Q: What does PET-MAD-S 1.6 (machine-learned potential) give for rhombohedral In$_2$Se [R$\bar{3}$m] (in the In$_2$S lattice)?
A: The lowest optical phonon frequency at Γ (imaginary shown as negative) is 51.76 cm-1.

Q: What does r²SCAN+D3(BJ) give for triclinic ZrTiS$_4$Br$_3$Cl [P1]?
A: The Ti–neighbour distance averaged over the 8 closest atoms is 2.567 Å.

Q: What does TASK give for cubic SrCuP [F$\bar{4}$3m]?
A: The computed minimum direct energy gap is 0.985 eV.

Q: What does r2SCAN give for orthorhombic ordered Ba$_{0.5}$Ca$_{0.5}$Se$_3$ [Amm2]?
A: The enthalpy of formation is -1.04 eV/atom.

Task: estimate the r2SCAN result for rhombohedral Sc$_2$In$_2$YN$_5$ [R$\bar{3}$m].
Answer: cell volume per atom 12.5 Å³/atom

Q: What does r2SCAN give for triclinic PdAuCuIn [P$\bar{1}$]?
A: The DOS within ~0.4 eV of E$_F$ is 0.334 states/eV per atom.

Q: What does PBEsol give for Y2Au2In [Cmmm]?
A: The Debye temperature from elastic wave velocities is 212.0 K.

Q: What does optPBE-vdW give for tetragonal LiCuO [I4/mmm]?
A: The computed minimum direct energy gap is 1.958 eV.

Task: estimate the PET-MAD-S 1.6+D3(BJ) (machine-learned potential) result for tetragonal Ba$_2$SeF$_2$ [I4/mmm].
Answer: bulk modulus B 47 GPa

Task: estimate the HSE06 result for trigonal Pb$_3$Zn$_3$Se$_5$Te [P3m1].
Answer: computed minimum direct energy gap 1.690 eV and directional harmonic mean hole mass ⟨1/m$_h$*⟩⁻¹ 0.758 m_0

Q: What does PET-OMAD-S (machine-learned potential) give for cubic Ti$_4$BN$_3$ [Pm$\bar{3}$m]?
A: The cell volume per atom is 9.7 Å³/atom.

Task: estimate the PBEsol result for cubic ScKFr$_2$I$_6$ [Fm$\bar{3}$m, No. 225].
Answer: Hill-averaged Poisson ratio 0.358

Q: What does PBEsol give for rhombohedral RbYSTe [R3m] (in the CsYSTe lattice) (remark: without LO-TO splitting)?
A: The highest Γ-point phonon frequency is 228 cm-1.

Q: What does HSE06 give for tetragonal BaRhAl$_4$Si$_2$ [P4/mmm]?
A: The computed VBM–CBM gap is 0.00 eV.

Q: What does PET-OMat-S (machine-learned potential) give for tetragonal CaCrMnP$_2$ [I$\bar{4}$m2] ((100) plane strained biaxially by +1.5%)?
A: The strain energy is 2.197 meV atom⁻¹ and the average in-plane stress (tensile positive) is 1.461 GPa.

Task: estimate the HSE06 result for orthorhombic ScIrGa$_2$ [Cmcm] (+3% [010] uniaxial strain, lateral dimensions fixed).
Answer: computed VBM–CBM gap 0.00 eV

Task: estimate the r2SCAN result for trigonal Hg$_2$Be$_4$S$_3$Se$_3$ [P3m1].
Answer: directional harmonic mean hole mass ⟨1/m$_h$*⟩⁻¹ 0.696 m_0

Task: estimate the PBEsol result for cubic ScZrRuPt [F$\bar{4}$3m].
Answer: DOS within ~0.2 eV of E$_F$ 0.738 states/eV per atom and avg. Fermi velocity v$_F$ 4.469 10⁵ m/s

Q: What does r2SCAN give for Li2O [Pnma] (-1% uniaxial strain along [010]) (remark: without LO-TO splitting)?
A: The highest Γ-point phonon frequency is 691 cm-1.
In experiments on unstrained Li2O (antifluorite, Fm-3m), the highest zone-centre phonon is 520 cm⁻¹ (powder, Raman spectroscopy).

Task: estimate the r2SCAN result for rhombohedral MoPd$_4$ [R$\bar{3}$m] ((0001) plane strained biaxially by +0.75%) (remark: without LO-TO splitting).
Answer: highest Γ-point phonon frequency 240 cm-1

Q: What does vdW-DF-cx give for β-WO$_3$ [Pbcn]?
A: The computed minimum direct energy gap is 1.520 eV.
In experiments on WO3 (P21/c), the smallest direct gap is 3.5 eV (direct optical gap, photoelectrochemical).

Q: What does PET-OMat-S (machine-learned potential) give for RbTcF6 [Fm-3m] (+3% biaxial strain in the (110) plane, other dimensions held)?
A: The strain energy is 3.911 meV atom⁻¹ and the average in-plane stress (tensile positive) is 0.709 GPa.

Q: What does HSE06 give for cubic KAg$_3$HfSe$_4$ [P$\bar{4}$3m] (remark: doubtful: it includes the strain energy of another functional's geometry)?
A: The enthalpy of formation is -0.88 eV/atom.

Task: estimate the HSE06+D3(BJ) result for CdI2-type PtO$_2$.
Answer: computed minimum direct energy gap 3.543 eV

Q: What does r2SCAN give for InAu2Al [P4/mmm]?
A: The cell volume per atom is 18.3 Å³/atom.

Q: What does r2SCAN give for rhombohedral Ba$_2$BiSbO$_6$?
A: The cell volume per atom is 15.7 Å³/atom.
As measured, it has a volume of 15.66 Å³/atom (diffraction).

Task: estimate the PBEsol result for triclinic BiLi$_2$RbBr$_3$Cl$_3$ [P1, No. 1].
Answer: lowest optical phonon frequency at Γ (imaginary shown as negative) 38.26 cm-1, one-third of the trace of the high-frequency dielectric tensor 3.169 and directionally averaged long-wavelength refractive index 1.780

Task: estimate the MS0 result for orthorhombic Ag$_8$CuNi [Cmmm] ((001) plane strained biaxially by +3%) (remark: doubtful).
Answer: DOS within ~0.2 eV of E$_F$ 0.294 states/eV per atom

Task: estimate the PBEsol result for hexagonal Ca$_2$Cu$_2$BiAs [P$\bar{6}$m2].
Answer: cell volume per atom 21.7 Å³/atom

Q: What does HISS give for MgNi2Al [P4/mmm] (remark: without LO-TO splitting)?
A: The highest Γ-point phonon frequency is 329 cm-1.

Q: What does r2SCAN give for CrB-type NbB [Cmcm] (remark: without LO-TO splitting)?
A: The highest Γ-point phonon frequency is 605 cm-1.

Task: estimate the PBEsol result for AuCuGa4 [P4/mmm].
Answer: lowest optical phonon frequency at Γ (imaginary shown as negative) 70.50 cm-1, basal-plane resistivity due to electron-phonon scattering at 300 K 9.433 μΩ·cm, ρ$_c$ (phonon-limited, 300 K) 11.82 μΩ·cm, λ 0.485 and 300 K electron mean free path 11.23 nm